Computed values

Task: estimate the r²SCAN result for WRu3O8 (P2/m) ((001) in-plane biaxial strain of +3%) (remark: doubtful: the average over energy may be far from the value at the Fermi level itself, and can even change the other way).
Answer: density of states within about 0.4 eV of the Fermi level 0.535 states/eV per atom

Q: What does PBE+U give for ordered ReW0.5Mo0.5O6 (P4mm)?
A: The density of states within about 0.4 eV of the Fermi level is 0.161 states/eV per atom.

Q: What does SCAN give for TaCr5N6 (P-6m2)?
A: The density of states within about 0.4 eV of the Fermi level is 0.670 states/eV per atom.

In experiments on YFe3 (R-3m), the ordered moment is 1.77 μB (polycrystal, for Fe, 2 K, mean over Fe sites).
Task: estimate the r²SCAN result for YFe3 (R-3m).
Answer: density of states within about 0.4 eV of the Fermi level 0.757 states/eV per atom, spin polarisation near the Fermi level -59.27 % and largest spin moment on one atom 2.634 μB

Task: estimate the GGA-PBEsol result for Ru2CoNi2Si10 (R3m).
Answer: density of states within about 0.4 eV of the Fermi level 0.342 states/eV per atom

Q: What does GGA-PBE give for Ti3Ta3Al2C4 (P-3m1) (+2.4% biaxial strain in the (0001) plane)?
A: The density of states within about 0.4 eV of the Fermi level is 0.324 states/eV per atom, the energy relative to the unstrained cell is 18.49 meV/atom and the mean in-plane stress, positive in tension is 9.025 GPa.

Q: What does GGA-PBEsol give for SnCSi2Te8 (P3m1)?
A: The density of states within about 0.4 eV of the Fermi level is 0.726 states/eV per atom.

Q: What does GGA-PBEsol give for Ta5Nb2Ru7 (P4/mmm) (+1.5% biaxial strain in the (001) plane)?
A: The density of states within about 0.4 eV of the Fermi level is 0.908 states/eV per atom and the mean in-plane stress, positive in tension is 4.497 GPa.